* RuNi2Cu in P-6m2, no. 187, (11-20) biaxial strain, ε = +0.5%: r2SCAN DOS within ~0.2 eV of E_F 0.987 states/eV per atom, Fermi velocity averaged over the Fermi surface 3.459 10⁵ m/s, energy relative to the unstrained structure 0.728 meV atom⁻¹, mean in-plane stress σ_∥ (positive = tensile) 1.930 GPa
* CdHgZn2S4 in I-4, no. 82: TASK calculated energy gap 2.25 eV
* Ga5N4As in R3m: HSE06 calculated energy gap 0.00 eV
* AgPbTeF in P4/nmm, no. 129, under 6 GPa: mBJ calculated energy gap 1.39 eV
* Fe2RuCd3 in P4/mmm: SevenNet-l3i5 (machine-learned potential) (remark: doubtful: it relaxed to a cell whose proportions differ from the given one's by over 8%) volume 16.4 A^3/atom
* Mn2AlGe in I4mm, no. 107, +2% [110] uniaxial strain, lateral dimensions fixed: SevenNet-l3i5 (machine-learned potential) (remark: without LO-TO splitting) highest Γ-point phonon frequency 397 cm-1
* Cu2Sc2STe3 in C2, no. 5: HSE06 electron effective mass m* 0.40 mₑ
* K3AgBr2 in I4/mmm, no. 139: HSE06 density ρ 2.698 g/cm³, average nearest-neighbor distance ⟨d_NN⟩ 3.337 angstrom, unit-cell edge length a 4.809 angstrom, c 20.49 angstrom, average distance from the K site to its 6 nearest neighbors 3.406 angstrom
* Ti3Pt3SnSi2 in Imm2, no. 44: r2SCAN (remark: without LO-TO splitting) highest Γ-point phonon frequency 350 cm-1
* Ba2AuCu in Fm-3m, no. 225: SevenNet-l3i5 (machine-learned potential) volume 33.3 A^3/atom
* HfTi3Ta4Ge4 in I4mm, no. 107: r2SCAN DOS within ~0.4 eV of E_F 0.519 states/eV per atom, maximum zone-centre phonon frequency ω_max of the modelled cell 264.2 cm-1, formation energy referenced to the P4/nmm phases of HfTaGe and TiTaGe 8.715 meV atom⁻¹
* MgZnSe2 in Pmc21, no. 26: HSE06 calculated energy gap 2.94 eV
* Hf2Ir in I4/mcm, no. 140: r2SCAN density ρ 15.32 g/cm³, average nearest-neighbor distance ⟨d_NN⟩ 2.776 angstrom, unit-cell edge length a 6.439 angstrom, c 5.742 angstrom, average distance from the Hf site to its 15 nearest neighbors 3.247 angstrom
* Ga5AlN6 in P31m, no. 157: r2SCAN-L calculated energy gap 2.44 eV
* clausthalite (PbSe), shear strain of +4.5% between the [110] and [001] directions: M11 calculated energy gap 4.46 eV; vs experiment: unstrained PbSe (cubic, Fm-3m): band gap = 0.28 eV
* AlB2AsPSb in Cm, no. 8: PET-OMat-S (machine-learned potential) bulk elastic modulus 93 GPa
* SnSi2Ge3 in I-4m2: PET-OMat-S (machine-learned potential) formation energy per atom 0.07 eV per atom
* Ti3Cu4 in I4/mmm, no. 139, +2% (001) biaxial strain, out-of-plane dimension fixed: r2SCAN+D3(BJ)-ATM DOS within ~0.2 eV of E_F 0.406 states/eV per atom, spin polarisation near the Fermi level -6.58 %, largest local spin magnetic moment μ_spin 0.392 Bohr magnetons; vs experiment: unstrained Ti3Cu4 (I4/mmm): ordered moment = 0.17 μB (single crystal, for Ti, 5 K, single-crystal neutron diffraction)
* K3H2Cl in P-3m1, no. 164: PBEsol lowest Γ-point phonon frequency excluding acoustic modes (imaginary reported as negative) 65.78 cm-1, average ε_∞ 2.664, orientationally averaged refractive index in the long-wavelength limit 1.632, refractive index difference n_e − n_o -0.002
* Zn6Se2Te3S in P1: HSE06 calculated energy gap 2.06 eV
* TeO3 in R-3c: PET-OMat-S (machine-learned potential) volume 12.2 A^3/atom; vs experiment: volume = 11.35 Å³/atom (diffraction)
* InGaAlN3 in Cm, no. 8, +1.6% (010) biaxial strain, out-of-plane dimension fixed: PBEsol energy relative to the unstrained structure 7.470 meV atom⁻¹, mean in-plane stress σ_∥ (positive = tensile) 6.397 GPa
* Cd3ZnS3Te in Pm, no. 6, (010) biaxial strain, ε = -0.5%: Stillinger-Weber (force field) energy relative to the unstrained structure 0.493 meV atom⁻¹, mean in-plane stress σ_∥ (positive = tensile) -0.620 GPa
* AlNH2 in P3m1, no. 156, fixed GaNH2 cell: rev-vdW-DF2 calculated lowest direct band-gap energy E_dir 4.857 eV